Computed values

With MACE-MPA-0 (machine-learned potential), we obtain for HfTiBS (space group P-3m1) a volume of 14.7 Å³/atom. With DFT-PBEsol, we obtain for NaIn2I3 (space group Immm) (-4.5% biaxial strain in the (010) plane, other dimensions held) a mean electronic relative permittivity of 7.504 and a long-wavelength refractive index (mean over directions) of 2.739. Calculations on InGaSe2 (space group C2/c) with MACE-MPA-0 (machine-learned potential) (remark: without LO-TO splitting) yield a highest zone-center phonon frequency of 255 cm-1. Calculations on Ac2MgO4 (space group No. 139) with DFT-HSE06 yield a formation energy of -3.22 eV/atom. With r2SCAN-L, we obtain for CdZnLa2Cs2Te6 (space group No. 38) (remark: doubtful: it includes the strain energy of another functional's geometry) an energy of mixing from CsLaCdTe3 and CsLaZnTe3 in the Cmcm structure of 0.617 meV/atom. With MACE-MPA-0 (machine-learned potential), we obtain for LuMgNO (space group No. 123) a lowest optical phonon at the zone centre (negative if imaginary) of 168.1 cm⁻¹. Calculations on Rh4CaP3 (space group No. 123) with DFT (LDA) yield a formation energy of -0.99 eV/atom. Calculations on InTl2LuCl6 (space group No. 146) with mBEEF yield a volume of 34.5 Å³/atom. With TASK, we obtain for PtZnO3 (space group No. 161) a mean electron effective mass of 1.01 m_e. With DFT-r2SCAN, we obtain for Sn4SSeTe2 (space group R-3m) (at 3 GPa) a volume of 27.4 Å³/atom. Calculations on SnLuLa2N (space group No. 123) with DFT-r2SCAN yield a formation energy of -1.10 eV/atom. Calculations on Cs3H2F (space group No. 164) with DFT-PBEsol yield a static dielectric constant of 9.8. Calculations on gadolinium oxyfluoride (GdOF) (space group No. 129) with DFT-r2SCAN (remark: without LO-TO splitting) yield a highest zone-center phonon frequency of 530 cm-1. Calculations on Ga3MgCa (space group No. 119) with DFT-r2SCAN yield a phonon-limited resistivity at 300 K of 14.3 μΩ cm. Calculations on Ca3In6BiSb2 (space group C2/m) with DFT-r2SCAN yield a formation energy of -0.47 eV/atom. Calculations on lanthanum vanadate (LaVO4) (space group No. 88) (relaxed from I41/a) with DFT-r2SCAN yield a calculated smallest direct gap of 3.548 eV. Calculations on TiNiAs (space group P63/mmc) (on the lattice of HfNiAs) with DFT-HSE06 yield a lowest optical phonon at the zone centre (negative if imaginary) of -50.26 cm⁻¹. With DFT (LDA), we obtain for Ac2AlInTe4 (space group Pm) a volume of 30.8 Å³/atom. Calculations on Ba2AgCu2 (space group R-3m) with DFT-PBEsol yield a Drude plasma energy (in the basal plane) of 3.398 eV, a Drude plasma energy (along c) of 2.371 eV, a resistivity times mean free path, ρλ (mean over directions) of 22.44 10⁻¹⁶ Ω m², a resistivity times mean free path, ρλ (in the basal plane) of 20.53 10⁻¹⁶ Ω m² and a resistivity times mean free path, ρλ (along c) of 27.59 10⁻¹⁶ Ω m². Calculations on W4RhAl5 (space group P4/m) with SG4 yield a density of states within about 0.2 eV of the Fermi level of 0.590 states/eV per atom. With DFT-PBEsol, we obtain for RhRu3Mo2Si2 (space group No. 107) a bulk modulus of 293 GPa. With DFT-r2SCAN, we obtain for α-SnS (space group Pnma) (+1% biaxial strain in the (100) plane) a volume of 25.9 Å³/atom. Experimentally, unstrained SnS (Pnma) has a volume of 24.19 Å³/atom (diffraction). With DFT-r2SCAN, we obtain for GaPt5P (space group No. 123) (uniaxial strain ε = -1.5% along [110]) a lowest optical phonon at the zone centre (negative if imaginary) of 58.10 cm⁻¹. With DFT-PBEsol, we obtain for AlK3P2 (space group No. 72) a transverse speed of sound in a polycrystal of 2.585 km/s and an elastic Debye temperature of 280.2 K.